1. AlVO4 (P-421m), at 16 GPa: PBE0 calculated minimum vertical band gap 3.007 eV
2. ZrGeO4 (P-4m2), on the lattice of ZrTiO4: r2SCANh calculated minimum vertical band gap 1.936 eV
3. Rb2TaNbO6 (Pmm2), at 5 GPa: HSE06@PBE calculated minimum vertical band gap 4.011 eV
4. GeO8Pb2Si (Cmm2), +1.5% biaxial strain in the (010) plane: hybrid DFT (HSE06) calculated minimum vertical band gap 0.944 eV
5. Li2Si2O5 (lithium disilicate) (Ccc2), +1% biaxial strain in the (001) plane: GLLB-SC calculated minimum vertical band gap 9.297 eV
6. orthorhombic germanium monosulfide (Pnma), +1% uniaxial strain along [001]: HSE06@PBE calculated minimum vertical band gap 1.786 eV; vs observed: unstrained GeS (Pnma): smallest direct gap 1.7 eV (single crystal, 20 K, photoreflectance)
7. Mg3O4Zn (P4/mmm): PBE0 calculated minimum vertical band gap 6.043 eV
8. rock-salt aluminum nitride, -2% biaxial strain in the (001) plane: HSE06@PBE calculated minimum vertical band gap 6.978 eV; vs observed: AlN (F-43m): smallest direct gap 5.93 eV (film, spectroscopic ellipsometry)
9. As3N5 (Imm2), +2.4% biaxial strain in the (100) plane: DFT (r2SCAN) calculated minimum vertical band gap 2.116 eV
10. β-Ge3N4 (P63/m), +1% biaxial strain in the (0001) plane, other dimensions held: HSE06@PBE calculated minimum vertical band gap 3.325 eV
11. HfS4Ti (P2/m): rev-vdW-DF2 calculated minimum vertical band gap 0.341 eV
12. 51R-silicon carbide, +1.5% biaxial strain in the (0001) plane, other dimensions held: mBJ calculated minimum vertical band gap 4.067 eV; vs observed: unstrained SiC (3C, F-43m): smallest direct gap 6.0 eV (298 K)
13. wurtzite magnesia, at 6 GPa: GW (G0W0 from PBE) calculated minimum vertical band gap 5.953 eV; vs observed: MgO (magnesia, Fm-3m) at ambient pressure: band gap 7.8 eV
14. cubic Ba2BiTaO6 (Fm-3m), +1.5% uniaxial strain along [001], other dimensions held: DFT-PBE calculated minimum vertical band gap 2.663 eV; vs observed: Ba2BiTaO6 (R-3): band gap 3.2 eV (film, 40 nm, optical absorption)
15. cubic calcium titanium oxide (Pm-3m): GW (G0W0 from PBE) calculated minimum vertical band gap 3.895 eV; vs observed: CaTiO3 (orthorhombic perovskite, Pnma): smallest direct gap 3.5 eV (Gamma-Gamma, approximate)
16. In2N4ScY (Fmmm): DFT (LDA) calculated minimum vertical band gap 1.260 eV
17. Ge2N4Si (P21/m), -1.5% biaxial strain in the (001) plane: r2SCAN+D3(BJ) calculated minimum vertical band gap 3.549 eV
18. Ge2SbScTe5 (P3m1), +3.6% biaxial strain in the (0001) plane: DFT (LDA) calculated minimum vertical band gap 0.346 eV
19. InAlPAs (Pmm2): DFT (r2SCAN) calculated minimum vertical band gap 1.369 eV
20. Al2GaN4Y (P-42m), +5.4% shear strain between [110] and [001]: RPBE calculated minimum vertical band gap 2.572 eV
21. AlInSb2 (P-4m2): DFT (r2SCAN) calculated minimum vertical band gap 0.932 eV
22. SrMgHfZrO6 (Pmm2), at 2 GPa: HSE06@PBE calculated minimum vertical band gap 4.844 eV
23. 2H-WSe2 (P63/mmc), -3% biaxial strain in the (0001) plane, other dimensions held: rVV10 calculated minimum vertical band gap 1.659 eV; vs observed: WSe2 (P63/mmc): smallest direct gap 1.69 eV (as the energy of the A exciton, extrapolated to 0 K, by reflectance contrast spectroscopy, on a flake 20 nm thick)
24. CsPbBrCl2 (P4/mmm), +2.25% uniaxial strain along [001]: GW (G0W0 from PBE) calculated minimum vertical band gap 2.697 eV; vs observed: unstrained CsPbBrCl2 (alloy, Pnma): band gap 2.88 eV